Calculated properties

The neutral V_Al defect (site 4 of 4) in Rh-Cu-Al compound RhCu3Al8 (C2, No. 5) (36-atom cell, from the pure elements) was studied in WC (remark: doubtful: it includes the strain energy of another functional's geometry), where its formation energy equals 2.01 eV.
Within DFT-PBEsol, a neutral Al vacancy in GaAl3N4 (P-43m) (32-atom cell) is found to have a net spin magnetisation per cell of 3 μ_B and a maximum local spin moment of 0.444 μ_B.
The B_Si defect (site 1 of 2) in ordered Ge0.75Si0.25 (P3m1, No. 156) (1 in 8) was studied in DFT-PBE, where its unit-cell parameter a equals 3.971 angstrom, its lattice constant c equals 13.08 angstrom, its mean dopant–neighbour distance over the 4 closest atoms equals 2.183 angstrom and its atomic volume change ΔΩ/Ω_0 equals -2.659 %.
The Bi_Mo defect in 2H-MoS2 (under +1% of biaxial strain in the (0001) plane, 1 in 8) was studied in HSE03, where its calculated maximum gap around the Fermi energy equals 0.225 eV, its calculated gap between the highest occupied and lowest unoccupied levels equals 0.000 eV and its maximum local spin moment equals 0.253 μ_B.
In the lab, SrSe (Fm-3m) shows an electron affinity of 1.77 eV (temperature dependence of conductivity and thermionic emission). Within PBE0@PBE, a rock-salt SrSe(1 1 0) slab (8.8 Å film) is found to have an E_vac − E_CBM of 1.74 eV.
Measurements on HfC (Fm-3m) find a formation enthalpy of -209.6 kJ/mol. the hafnium carbide HfC (P6_3mc, No. 186) was studied in DFT-r2SCAN (remark: doubtful: it includes the strain energy of another functional's geometry), where its formation enthalpy equals -0.60 eV atom⁻¹.
Within DFT-PBEsol, the neutral V_O defect (next to 1 Si) in ordered ZrGe0.5Si0.5O4 (I-4, No. 82) (24-atom cell) is found to have an average outward breathing displacement of the defect's nearest neighbours of -0.206 angstrom and a maximum change in position of a host atom of 0.208 angstrom.
Within DFT-PBEsol, the neutral V_Si defect (site 3 of 5) in GeSi5C6 (P3m1, No. 156) (48-atom cell) is found to have a calculated maximum gap around the Fermi energy of 0.464 eV and a calculated gap between the highest occupied and lowest unoccupied levels of 0.419 eV.
Within PBE0@PBE, a neutral Se vacancy (site 3 of 4) in Al2Se3 (R3) (40-atom cell) is found to have a calculated gap between the highest occupied and lowest unoccupied levels of 2.316 eV.
the Mg-Ag-Zn compound Mg2AgZn (Fm-3m, No. 225) was studied in DFT-PBE, where its unit-cell parameter a equals 6.639 angstrom, its ρ equals 5.036 g/cm3, its mean nearest-neighbour distance equals 2.875 angstrom and its smallest interatomic separation equals 2.875 angstrom.
Measurements on Ti (phase not stated) find a mean surface energy of 1.69 J/m² (at the melting point). Within DFT-PBE, a Ti(1 1 0) slab (Fm-3m, No. 225) (10.0 Å film) (remark: doubtful: it includes the strain energy of another functional's geometry) is found to have a γ_surf of 1.87 J/m^2.
a ZrGeTe(1 0 0) slab (P4/nmm, No. 129) (11.6 Å film) was studied in DFT-HSE06, where its ionization potential equals 4.25 eV.